Formula & Space group & Method & Computed E$_{gap}$ [eV] & lab value \\
\hline
InTiO & P-1 & DFT (r2SCAN) & 0.0 & - \\
Y2PtSe4 & P21/c & r2SCAN+rVV10 & 1.1 & - \\
Au$_3$RhSb$_2$ & No. 55 & r2SCAN+rVV10 & 0.0 & - \\
GeO$_8$Si$_3$ & No. 154 & hybrid DFT (HSE06) & 7.0 & - \\
CuLiS & No. 194 & DFT (r2SCAN) & 1.3 & CuLiS (phase not stated): optical gap = 2.0 eV (assuming indirect transition, sputtered film, optical transmission and reflection) \\
Fe$_2$Ga$_2$Te$_5$ & No. 5 & r2SCAN+rVV10 & 0.3 & - \\
CaIrO$_4$ & No. 13 & DFT (r2SCAN) & 0.8 & - \\
NaScGe2S6 & C2/c & hybrid DFT (HSE06) & 2.6 & - \\
BaFe$_4$MnO$_8$ & No. 162 & hybrid DFT (HSE06) & 3.4 & - \\
Ge$_3$Sr$_2$ & No. 92 & DFT (r2SCAN) & 0.0 & - \\
CrNb2O6 & P42/mnm & r2SCANh & 0.8 & - \\
AlB2-type NbB2 & P6/mmm & DFT (r2SCAN) & 0.0 & band gap = 0 eV (a metal, no gap) \\